With GGA-PBEsol, we obtain for a sheet of BiSbSeTe2 (remark: doubtful) an electron affinity of 4.94 eV.

Calculations on an ultrathin sheet of ScSbSeTe2 in Cm, no. 8 (1L nanosheet) with PBE+D3(BJ) yield an electron affinity of 4.54 eV.

Calculations on a (110) slab of CaCl2 in Fm-3m, no. 225 (9.4 Å thick layer) with GGA-PBE yield an electron affinity of 1.67 eV.

Calculations on an ultrathin sheet of ZnPS3 in C2/m, no. 12 (2 monolayers) with PBE+D3(BJ) yield an electron affinity of 3.87 eV.

Calculations on a (100) slab of GaIn2Sb3 in I-4m2, no. 119 (9.2 Å thick layer) with GGA-PBE yield an electron affinity of 4.02 eV.

Calculations on an ultrathin sheet of Sn3S2Te3Se with SCAN (remark: doubtful) yield an electron affinity of 5.36 eV.

Calculations on the (100) surface of WRuO4 in P-421m (9.5 Å film) with GGA-PBEsol yield an electron affinity of 5.58 eV.

In experiments on TiO2 (phase not stated), the electron affinity is 4.1 eV. Calculations on the (010) surface of TiO2 in Pnma (9.2 Å film) with LDA yield an electron affinity of 4.60 eV.

With WC, we obtain for a (100) slab of tetragonal LaOCl in P4/nmm, no. 129 (10.3 Å thick layer) an electron affinity of 1.48 eV.

Calculations on a thin film exposing the (001) face of KF (~14 Å thick) with r²SCAN yield an electron affinity of 0.33 eV.

Experiment gives GeSe (Pnma) an electron affinity of 4.27 eV (ionisation energy less the band gap). Calculations on an ultrathin sheet of orthorhombic GeSe (4 monolayers) with HSE06@PBE yield an electron affinity of 3.50 eV.

In experiments on SnS2 (P-3m1), the electron affinity is 4.16 eV (single crystal, 300 K, slight surface contamination, possible band bending, XPS and IPES). With MS2, we obtain for the (110) surface of SnS2 in I-42d (13.6 Å film) an electron affinity of 4.79 eV.

Experimentally, Sn2S3 (Pnma) has an electron affinity of 3.56 eV (single crystal, 300 K, XPS and IPES). With HSE06@PBE, we obtain for a (010) slab of ottemannite Sn2S3 (3.8 Å thick layer) an electron affinity of 3.34 eV.

With r²SCAN+rVV10, we obtain for a (100) slab of ThHfSi2O8 in I-4m2, no. 119 (3.4 Å thick layer) an electron affinity of 3.06 eV.

When AlAs (F-43m) is measured, the electron affinity is 3.5 eV (300 K). Calculations on a (110) slab of zinc-blende AlAs in F-43m, no. 216 (6.1 Å thick layer) with GGA-PBEsol yield an electron affinity of 5.19 eV.

Calculations on the (010) surface of GeSiO4 in Cmmm (12.4 Å film) with GGA-PBEsol yield an electron affinity of 5.79 eV.